DFT results

Pt1 S5 Se3 Sn3 (Pm) was studied in r²SCANh, where its calculated lowest direct band-gap energy E_dir equals 1.428 eV.
Within PBE, Ag1 Au1 Pt2 (P2/m) (+1.5% (001) biaxial strain) is found to have a density of electronic states g(E) within roughly 0.2 eV on either side of the Fermi level of 0.568 states/eV per atom, an E_strain of 6.852 meV atom⁻¹ and a ⟨σ∥⟩ (tension positive) of 4.203 GPa.
Measurements on In0.5Ga0.25Al0.25P (alloy, F-43m) find a band gap of 2.25 eV (disordered alloy, at direct-indirect crossover composition). Within PBE+D3, ordered In0.5Ga0.25Al0.25P (Cm) is found to have a calculated Eg of 1.12 eV.
Within PBE, ordered ZnS0.5Se0.5 (P-4m2) is found to have a ρ of 4.596 g/cm3, a ⟨dNN⟩ of 2.400 Å, an a-axis length of 3.954 Å, a c of 5.589 Å and a minimum distance from Zn to any other atom of 2.379 Å.
ordered YIn0.5Ga0.5S3 (P-6m2) (pressurized to 16 GPa) was studied in PBEsol, where its cell volume per atom equals 19.9 A^3/atom.
ordered MnSe0.5Te0.5 (P2/m) (+1.5% uniaxial strain parallel to [001]) was studied in r2SCAN, where its distance from Se to its farthest first-shell neighbor equals 2.859 Å and its average transverse strain equals -0.320 %.
Within PBEsol, Y2GaN3 (I4/mmm) is found to have a directional harmonic mean hole mass ⟨1/mh*⟩⁻¹ of 0.357 m_0, a G_Hill of 106.9 GPa, a Young's modulus (Voigt–Reuss–Hill average) of 263.4 GPa, an elastic stiffness c11 of 307.1 GPa and an elastic stiffness c12 of 62.51 GPa.
When unstrained CuGaO2 (Pna21) is measured, the band gap is 1.47 eV (powder, diffuse reflectance absorption edge). Within r2SCAN, 2H-CuGaO2 (P63/mmc) ((0001) biaxial strain, ε∥ = +2%, ε⊥ = 0) is found to have a calculated lowest direct band-gap energy E_dir of 2.002 eV.
Ba3 O9 Ti2 Zr1 (Amm2) ((001) biaxial strain, ε∥ = +2%, ε⊥ = 0) was studied in PBEsol, where its electron band mass equals 1.10 m_0.
Measurements on unstrained Cd1 Te1 (F-43m) find a band gap of 1.45 eV (bulk). Within HSE06, Cd1 Te1 (P63/mmc) (with the lattice vectors of MnTe) is found to have a calculated Eg of 0.00 eV.
Cr1 Ni1 O4 (Cmcm) (-0.5% uniaxial strain parallel to [100]) was studied in CHGNet 0.3.0 (machine-learned potential), where its E_strain equals 0.079 meV atom⁻¹ and its uniaxial normal stress (compression negative) equals -0.443 GPa.
Within PBEsol, Pb3Si5 (Pmm2) (-2% biaxial strain in the (001) plane) is found to have a density of electronic states g(E) within roughly 0.2 eV on either side of the Fermi level of 0.352 states/eV per atom and a ⟨σ∥⟩ (tension positive) of -1.357 GPa.
Within PBE, InCu3O2 (Pmma) is found to have a calculated Eg of 0.00 eV.
SnPtS3Se (P3m1) (+1.6% biaxial strain in the (0001) plane, other dimensions held) was studied in GW (G0W0@PBE), where its calculated Eg equals 0.89 eV.
Within PBE, cubic perovskite PbSnO3 (Pm-3m) (on the lattice of CaSnO3) is found to have a lowest zone-center optical phonon frequency (negative if imaginary) of -108.5 cm⁻¹.
Au1 Cs1 F2 (R-3m) was studied in revPBE, where its electron band mass equals 0.53 m_0.
ordered Mg0.75Zn0.25O (Cmmm) (-0.8% uniaxial strain parallel to [010]) was studied in PBEsol, where its calculated lowest direct band-gap energy E_dir equals 3.321 eV.
PbSrHfSnO6 (Pmmm) (on the lattice of BaSrHfSnO6) was studied in r2SCAN (remark: doubtful), where its directional harmonic mean hole mass ⟨1/mh*⟩⁻¹ equals 1.568 m_0.
Within r2SCAN, As2 C1 Ca3 V1 (P-6m2) is found to have a density of electronic states g(E) within roughly 0.2 eV on either side of the Fermi level of 0.506 states/eV per atom, a spin polarisation near the Fermi level of 22.26 % and a maximum site-projected spin moment of 1.818 Bohr magnetons.
When unstrained KF (Fm-3m) is measured, the band gap is 11.0 eV. Within PBE0, carobbiite (KF) (+3.6% (111) biaxial strain) is found to have a calculated Eg of 8.49 eV.
H4 V2 Zr1 (I41/a) was studied in MACE-MPA-0 (machine-learned potential), where its formation energy per atom equals -0.42 eV atom⁻¹.
Measurements on Al2 O3 (R-3c) find a volume of 8.47 Å³/atom (diffraction). Within MACE-MPA-0 (machine-learned potential), Al2 O3 (Pbcn) is found to have a cell volume per atom of 8.5 A^3/atom.
NiRu (P4/mmm) was studied in WC, where its cell volume per atom equals 12.0 A^3/atom.
ordered Mg0.5Zn0.5O (P4/mmm) (-1.5% (100) biaxial strain) was studied in PET-OMat-S (machine-learned potential), where its cell volume per atom equals 9.7 A^3/atom.
Within Stillinger-Weber (force field), ordered Zn0.5Hg0.5Se0.75Te0.25 (Pm) is found to have a cell volume per atom of 26.6 A^3/atom.
Within PBEsol, F2 Hf1 O2 Sr1 (R3m) is found to have an electron band mass of 1.78 m_0.
Within PBE, a two-dimensional (2D) nanosheet of In1 Se1 is found to have a lowest zone-center optical phonon frequency (negative if imaginary) of 36.50 cm⁻¹.
Hf2SSe2Te (P3m1) (+3.38% shear strain between [11-20] and [0001]) was studied in r²SCAN+D3(BJ) (remark: doubtful), where its density of electronic states g(E) within roughly 0.2 eV on either side of the Fermi level equals 0.117 states/eV per atom.
In the lab, Ni1 Sb1 (γ, P63/mmc) shows a formation enthalpy of -66.2 kJ/mol. Ni1 Sb1 (F-43m) was studied in rSCAN, where its formation energy per atom equals 0.21 eV atom⁻¹.
Au1 C6 (P6/mmm) (pressurized to 9 GPa) was studied in PBEsol, where its cell volume per atom equals 10.4 A^3/atom.
Bi1 S2 Sb1 (P3m1) was studied in PBE+D3, where its density of electronic states g(E) within roughly 0.4 eV on either side of the Fermi level equals 0.116 states/eV per atom.
Within PBEsol, ZrRuN2 (R-3m) is found to have a ρ of 8.851 g/cm3, a ⟨dNN⟩ of 2.173 Å, an a-axis length of 3.286 Å, a c of 13.26 Å and a ⟨dNN⟩ (Ru site, 6-fold coordination) of 2.148 Å.